First-principles data

N12-SX predicts that InGa7Te3Se5 (P3m1) has a theoretical maximum gap around the Fermi energy of 0.995 eV and a theoretical occupied-unoccupied gap of 0.995 eV.
WC predicts that LiY (Cmmm) (remark: doubtful: it includes the strain energy of another functional's geometry) has an alloy formation energy referenced to the P63/mmc phases of lithium and yttrium of 161.5 meV per atom.
r2SCAN predicts that Cs2CuBrCl6 (#139) has a theoretical electronic band gap of 0.77 eV.
Experiment gives HoCuAs2 (P4/nmm) a volume of 18.34 Å³/atom (diffraction). r2SCAN predicts that HoCuAs2 (P4/nmm) has a volume of 18.5 Å^3/atom.
DD-r2SCANH predicts that Ag_Hg in Na2HgSnSe4 (#82) (1 in every 4 substituted) has a theoretical occupied-unoccupied gap of 1.194 eV, a total magnetization of the cell of 1 μ_B and a largest local spin magnetic moment μ_spin of 0.217 μ_B.
rMS-RPBEl predicts that the (1 0 0) surface of BaAu (#62) (film thickness 4.1 Å) (remark: doubtful) has an average DOS within approximately ±0.2 eV of the Fermi level of 1.450 states/eV per atom.
PBEsol+DMFT predicts that a (100)-oriented film of Hf2IrCo2 (approximately 10 Å thick, indexed in the ordered unit cell, with Fe on the outermost Co sites) has a largest paramagnetic-state d-shell local moment at long times of 2.554 μ_B and a maximum instantaneous local moment of a d shell of 2.736 μ_B.
HSE12s gives the (1 1 0) surface of Pd3CuZn (#63) (film thickness 7.9 Å) (remark: doubtful) an average DOS within approximately ±0.2 eV of the Fermi level of 0.175 states/eV per atom.
HLE16 gives the (1 0 0) surface of HfSi2C3 (#44) (film thickness 4.8 Å) a theoretical electronic band gap of 0.00 eV.
r2SCAN+rVV10 predicts that Rh_Al^{×} (next to 6 Al, 3 Co, 1 Cu and 1 Rh) in RhCoCu2Al6 (#156) (30-atom supercell, referenced to the pure elements) has an E_f of 1.04 eV.
HSEsol predicts that the (1 1 0) surface of MnCoGa (#107) (film thickness 8.3 Å) (remark: doubtful: the run may have ended in a false, metastable or unconverged electronic or spin state) has an average DOS within approximately ±0.2 eV of the Fermi level of 0.234 states/eV per atom, a spin polarisation of the electronic states near the Fermi level of 23.01 % and a largest local spin magnetic moment μ_spin of 3.928 μ_B.
HSE06 predicts that V_In^{×} (site 2 of 2) in RbScIn2Cl6 (#146) (30-atom supercell, referenced to the pure elements) (remark: doubtful: it includes the strain energy of another functional's geometry) has an E_f of 0.57 eV.
PBEsol predicts that As_Te in CaGeTe2 (#166) (1 in every 14 substituted) has a ΔE_sub of 1.25 eV.
HSE06 gives a neutral Ag vacancy (site 4 of 5) in Au5Ag7 (Pmm2) (36-atom cell, Ag-rich) (remark: doubtful: it includes the strain energy of another functional's geometry) an E_f of 0.84 eV.
PBEsol gives Ru4Cu3O12 (#204) a formation enthalpy of -0.92 eV/atom.
r2SCAN gives a neutral Pd-on-V antisite in VPd5Au2 (I4/mmm) (32-atom cell) (remark: doubtful: a missing or small moment may come from starting with too little spin, or none) an average DOS within approximately ±0.4 eV of the Fermi level of 0.814 states/eV per atom.
LDA gives Ni_Ru (next to 7 Al, 6 Ru and 1 Ta) in TaRu6Al5 (#12) (1 in every 18 substituted) (remark: doubtful: it includes the strain energy of another functional's geometry) a ΔE_sub of -0.22 eV.
r2SCAN+rVV10 predicts that Ta2MoCo9 (#164) has a volume of 11.4 Å^3/atom.
r2SCAN gives V8Co3Pd9 (#8) (remark: doubtful: it includes the strain energy of another functional's geometry) a formation enthalpy of -0.13 eV/atom.
r2SCAN+SOC gives the (110) surface of MoRu2Al (P4/mmm) (6.3 Å film) an average DOS within approximately ±0.2 eV of the Fermi level of 0.829 states/eV per atom.
WC predicts that ordered Zr0.5Ti0.5Fe2Zn20 (#216) has an average DOS within approximately ±0.4 eV of the Fermi level of 0.315 states/eV per atom.
PBEsol gives Au3Cu (Pmmm) an average DOS within approximately ±0.2 eV of the Fermi level of 0.283 states/eV per atom and an average band velocity magnitude at EF of 10.47 10⁵ m/s.
SCAN+rVV10 predicts that Pb substituting for Mg in MgLaPd4In2 (R-3m) (1 in 4) (remark: doubtful: it includes the strain energy of another functional's geometry) has a ΔE_sub of 1.76 eV.
PBE0 predicts that O substituting for F in ZnReF6 (R-3) (16.7% O) (remark: doubtful) has a theoretical maximum gap around the Fermi energy of 2.700 eV.